Calculated properties

According to HSE06, Ba$_{3}$HfZrTiO$_{9}$ in P3m1 (+2% equibiaxial strain in (0001), other strain components zero) (remark: without LO-TO splitting) has a highest Γ-point phonon frequency of 753 cm^-1.

According to r2SCAN, AgCd$_{2}$InS$_{4}$ in I-42m (at 3 gigapascals) (remark: without LO-TO splitting) has a highest Γ-point phonon frequency of 330 cm^-1.

At the r2SCAN level, PbCd$_{5}$Te$_{6}$ in R3 (remark: without LO-TO splitting) shows a highest Γ-point phonon frequency of 149 cm^-1.

At the PET-OMat-S (machine-learned potential) level, InCu in P6$_{3}$/mmc (remark: without LO-TO splitting) shows a highest Γ-point phonon frequency of 223 cm^-1.

At the MACE-MPA-0 (machine-learned potential) level, TaAu in Pmmn (remark: doubtful: it relaxed to a cell whose proportions differ from the given one's by over 8%; without LO-TO splitting) shows a highest Γ-point phonon frequency of 142 cm^-1.

At the PBEsol level, Ag$_{2}$CuIn in I4/mmm (remark: without LO-TO splitting) shows a highest Γ-point phonon frequency of 172 cm^-1.

According to PBEsol, HfZr4VN6 in P3m1 (remark: not the ground state; doubtful; without LO-TO splitting) has a highest Γ-point phonon frequency of 549 cm^-1.

At the r2SCAN level, Sc2C in P-3m1 (remark: without LO-TO splitting) shows a highest Γ-point phonon frequency of 475 cm^-1.

At the PET-OMat-S (machine-learned potential) level, PbSiCSn in R3m (remark: without LO-TO splitting) shows a highest Γ-point phonon frequency of 758 cm^-1.

According to PBEsol, BaMnGe in P4/nmm (remark: without LO-TO splitting) has a highest Γ-point phonon frequency of 275 cm^-1.

At the r2SCAN+D3(BJ) level, Sc$_{2}$SnS$_{4}$ in R-3m (remark: without LO-TO splitting) shows a highest Γ-point phonon frequency of 351 cm^-1.

According to r2SCAN, Lu$_{2}$BiSbO$_{6}$ in R3 (remark: without LO-TO splitting) has a highest Γ-point phonon frequency of 698 cm^-1.

Measurements on unstrained LuPO4 (I41/amd) find a highest zone-centre phonon of 1069 cm⁻¹ (single crystal, polarized micro-Raman at room temperature). At the PBEsol level, zircon-type LuPO4 in I41/amd (-1.5% uniaxial strain along [001]) (remark: without LO-TO splitting) shows a highest Γ-point phonon frequency of 1055 cm^-1.

According to PBEsol, CsMg$_{4}$As$_{3}$ in P4/mmm (remark: without LO-TO splitting) has a highest Γ-point phonon frequency of 308 cm^-1.

At the MACE-MPA-0 (machine-learned potential) level, La$_{2}$AlGe in Amm2 (remark: without LO-TO splitting) shows a highest Γ-point phonon frequency of 235 cm^-1.

At the r2SCAN level, Ag$_{5}$Sn in P-62m (+1% isotropic strain within the (0001) plane) (remark: without LO-TO splitting) shows a highest Γ-point phonon frequency of 154 cm^-1.

According to r2SCAN, ordered CdS$_{0.5}$Te$_{0.5}$ in Pmn2$_{1}$ (at 1 gigapascals) (remark: without LO-TO splitting) has a highest Γ-point phonon frequency of 275 cm^-1.

At the PET-MAD-S 1.6 (machine-learned potential) level, MgYCuZn in F-43m (remark: without LO-TO splitting) shows a highest Γ-point phonon frequency of 217 cm^-1.

At the PBEsol level, SrRhO$_{6}$I in P312 (remark: without LO-TO splitting) shows a highest Γ-point phonon frequency of 654 cm^-1.

According to PET-OMat-S+D3(BJ) (machine-learned potential), CuAgB$_{2}$S$_{4}$ in I-4 (remark: without LO-TO splitting) has a highest Γ-point phonon frequency of 662 cm^-1.

At the r2SCAN level, K$_{2}$Mg$_{2}$Si$_{2}$O$_{7}$ in P-31m (at 3 gigapascals) (remark: without LO-TO splitting) shows a highest Γ-point phonon frequency of 956 cm^-1.

According to r2SCAN+D3(BJ), MgAg2SiS4 in I-42m (at 2 GPa) (remark: without LO-TO splitting) has a highest Γ-point phonon frequency of 527 cm^-1.

According to SevenNet-0 (machine-learned potential), TlPO$_{4}$ in I-4 (remark: doubtful: it relaxed to a cell whose proportions differ from the given one's by over 8%; without LO-TO splitting) has a highest Γ-point phonon frequency of 881 cm^-1.

According to PBE0-1/3, LiThNSe in R-3m (remark: without LO-TO splitting) has a highest Γ-point phonon frequency of 588 cm^-1.